Calculated properties

| Crystal | Space group | System | Theory | Bulk modulus K [GPa] | experiment |
|---|---|---|---|---|---|
| PdCo3Si4 | R3, No. 146 | - | PET-OMat-S (machine-learned potential) | 199 | - |
| ordered InP0.5Sb0.5 | P3m1, No. 156 | - | optB88-vdW | 44 | - |
| K2Rb2PCl | R-3m, No. 166 | - | PET-OMat-S (machine-learned potential) | 9 | - |
| PdPtCo2 | Cmmm, No. 65 | - | PET-OMat-S (machine-learned potential) | 154 | - |
| NbMnAs2 | P-3m1, No. 164 | - | PET-OMat-S (machine-learned potential) | 102 | - |
| cubic lead hafnate | - | - | TPSS | 175 | PbHfO3 (orthorhombic perovskite, Pbam): bulk modulus 142 GPa |
| ordered Si0.5Ge0.5 | R-3m, No. 166 | - | PET-MAD-S 1.6 (machine-learned potential) | 78 | - |
| Cu3Au-type Au3Pd | - | - | SevenNet-l3i5 (machine-learned potential) | 153 | - |
| strontium stannate | Pm-3m, No. 221 | same cell size and shape as SrTiO3 | r²SCAN | 276 | - |
| fcc copper | - | - | RPBE | 123 | bulk modulus 137.1 GPa (300 K, ultrasonic pulse-echo) |
| ordered Zn0.25Hg0.75S | Cm, No. 8 | - | PET-OMAD-S (machine-learned potential) | 61 | - |
| Al3TiN4 | Pm, No. 6 | - | MACE-MPA-0 (machine-learned potential) | 166 | - |
| Cs3P | Fm-3m, No. 225 | at 2 GPa | SevenNet-l3i5 (machine-learned potential) | 24 | - |
| PdCo2RuSi8 | R3m, No. 160 | - | PET-OMat-S (machine-learned potential) | 141 | - |
| SnSi5Ge6 | P3m1 | - | GFN1-xTB (tight binding) | 72 | - |
| TaNbSb2 | Imm2 | - | MACE-MPA-0 (machine-learned potential) | 148 | - |
| Hg3S2Se | I-4m2, No. 119 | same cell size and shape as Cd3S2Se | GGA-PBEsol | 65 | - |
| BaAg2In | R-3m | - | PET-OMat-S (machine-learned potential) | 38 | - |
| AlCoCu | Pmmm, No. 47 | same cell size and shape as CuRhAl | GGA-PBEsol | 69 | - |
| ordered Ge2.5Sn0.5N4 | Pm, No. 6 | - | PET-OMat-S (machine-learned potential) | 144 | - |
| Be3CdS2Te2 | R3m | - | MACE-MPA-0 (machine-learned potential) | 55 | - |
| TiTaVC3 | P3m1, No. 156 | - | SevenNet-l3i5 (machine-learned potential) | 281 | - |
| Sn3Si3CGe5 | P3m1, No. 156 | - | PET-OMat-S (machine-learned potential) | 61 | - |
| Mo2TaB6 | P6/mmm, No. 191 | - | PET-OMAD-S (machine-learned potential) | 272 | - |
| Zn2Cd4S5Te | P3m1, No. 156 | - | PET-OMAD-S (machine-learned potential) | 59 | - |
| bcc niobium | - | - | LDA | 191 | bulk modulus 170.3 GPa (bcc) |
| InGaAl2O6 | P-3m1 | - | GGA-PBEsol | 197 | - |
| germanium dichloride | P-3m1, No. 164 | - | rVV10 | 22 | - |
| Al2TlKH8 | Cmmm, No. 65 | - | GGA-PBEsol | 33 | - |
| GaIn7Al4N12 | P3m1, No. 156 | - | PET-OMat-S (machine-learned potential) | 140 | - |
| Ga4AsBi3 | Amm2, No. 38 | - | SevenNet-l3i5 (machine-learned potential) | 34 | - |
| Mn2Ni4HgSi | R-3m | - | SevenNet-l3i5 (machine-learned potential) | 70 | - |